{"formula": "AlCuTe₂", "sg": "I-42d", "xc": "derived from HSE06, and from the study of doping limits (r2SCAN+rVV10, against HSE06's band edges)", "energy difference between the n-type and p-type doping limits [eV]": 1.15}
{"formula": "realgar (As₄S₄)", "sg": "P2₁/c", "experimental value": "density 3.48 g/cm³ (realgar)", "xc": "r2SCAN+rVV10", "volumetric mass density [g/cm^3]": 3.55, "decomposition energy (negative if stable) [meV atom⁻¹]": 24, "crystal binding energy relative to isolated atoms [eV per atom]": 3.21}
{"formula": "CrY₂SbO₇", "sg": "Imma", "experimental value": "CrY2SbO7 (pyrochlore, Cr/Sb disordered, Fd-3m): saturation moment per atom 0.2355 μB (powder, in a saturating field, SQUID magnetometry)", "xc": "DFT-r2SCAN", "remark": "the magnetic order is undecided", "maximum local magnetic moment [μ_B]": 2.46, "saturation magnetic polarisation Js [T]": 0.26, "energy gain of the FM state over the most stable alternative spin configuration [meV per magnetic atom]": 0.0}
{"formula": "HgCuAgSiS₄", "sg": "Pc", "xc": "DFT-r2SCAN", "magnetic moment per atom [Bohr magnetons per atom]": 0.00}
{"formula": "AgCu2TaSe4", "sg": "P-42m", "case": "(103) surface", "xc": "DFT-r2SCAN", "remark": "may be polar", "surface energy [J/m2]": 0.54}
{"formula": "SnTi₂CaO₆", "sg": "Amm2", "xc": "DFT-r2SCAN", "E_form [eV per atom]": -2.98}
{"formula": "Zn₂Si₂SbAs₃(11-1) slab", "sg": "C2", "xc": "r2SCAN+rVV10", "surface energy [J/m2]": 0.84}
{"formula": "Al4SnC4", "sg": "P63mc", "xc": "DFT-HSE06", "magnetic moment per atom [Bohr magnetons per atom]": 0.00}
{"formula": "Ti₁₆C₅N₃", "sg": "R-3m", "xc": "DFT-r2SCAN", "remark": "the magnetic order is undecided", "magnetic moment per atom [Bohr magnetons per atom]": 0.05}
{"formula": "CrRu3", "sg": "P63/mmc", "xc": "DFT-r2SCAN", "magnetic moment per atom [Bohr magnetons per atom]": 0.20}
{"formula": "Mn2Pt5Ga", "sg": "Cmmm", "xc": "DFT-r2SCAN", "maximum local magnetic moment [μ_B]": 4.11, "saturation magnetic polarisation Js [T]": 0.91, "magnitude of the spin polarisation P at the Fermi energy [%]": 34, "energy gain of the FM state over the most stable alternative spin configuration [meV per magnetic atom]": 8}
{"formula": "α-Ga4GeO8", "sg": "C2/m", "xc": "r2SCAN+rVV10", "me* [m_0]": 0.29}
{"formula": "Sr10Bi4O3", "sg": "I4/mmm", "xc": "r2SCAN+rVV10", "volumetric mass density [g/cm^3]": 5.94, "decomposition energy (negative if stable) [meV atom⁻¹]": 78, "crystal binding energy relative to isolated atoms [eV per atom]": 3.96, "total DOS at the Fermi energy [per eV per atom]": 0.37}
{"formula": "Co₅Fe₁₁(210) slab", "sg": "P4/mmm", "xc": "DFT-r2SCAN", "surface energy [J/m2]": 2.82}
{"formula": "tetragonal WSrO₄", "experimental value": "linear thermal expansion coefficient 13.21 10⁻⁶/K (scheelite, along c, 303 K, X-ray powder diffraction)", "xc": "fully quasi-harmonic phonons in HSE06 (with r2SCAN's k-mesh correction)", "HSE06 fully quasi-harmonic mean linear CTE at 300 K [10⁻⁶/K]": 15.0}
{"formula": "Na₂CsF₃", "sg": "Immm", "xc": "r2SCAN+rVV10", "volume per atom [A^3/atom]": 16.9}
{"formula": "ZnSc₂O(10-11) slab", "sg": "R-3m", "xc": "DFT-r2SCAN", "surface energy [J/m2]": 1.40}
{"formula": "SbAsS3", "sg": "Pnma", "case": "Sn on Sb's site", "xc": "r2SCAN+rVV10, against HSE06's band edges", "donor transition level below the conduction band minimum [eV]": 1.33, "acceptor level position above Ev [eV]": 0.57, "trap depth of the deepest defect level, relative to the nearest band edge [eV]": 0.57}
{"formula": "In₄As₃S", "sg": "I-42m", "xc": "r2SCAN+rVV10", "{001} Wulff area fraction [%]": 0.1}
{"formula": "Co₂FeSi₂", "sg": "Pmma", "xc": "DFT-r2SCAN", "E_form [eV per atom]": -0.27}
{"formula": "Mo₃Ba₄O₁₀", "sg": "P2₁", "xc": "DFT-r2SCAN", "volume per atom [A^3/atom]": 15.3}
{"formula": "Ga3AlN4", "sg": "Pm", "xc": "r2SCAN+rVV10", "m*_DOS,e [m_0]": 0.22, "DOS effective mass md* for holes [m_0]": 1.87, "minimum interband spacing to the next-higher band over near-edge electron states [eV]": 2.33, "smallest principal value of the conduction-band effective mass tensor [m_0]": 0.22, "heaviest principal electron mass [m_0]": 0.24, "magnitude of the exchange splitting of the conduction band edge [eV]": 0.00}
{"formula": "GdAlF6", "sg": "Fm-3m", "xc": "DFT-HSE06", "calculated minimum direct band gap [eV]": 9.37, "calculated band gap with SOC [eV]": 9.09}
{"formula": "kyawthuite (BiSbO₄)", "case": "(100) surface plane", "xc": "r2SCAN+rVV10", "remark": "may be polar", "surface energy [J/m2]": 1.93}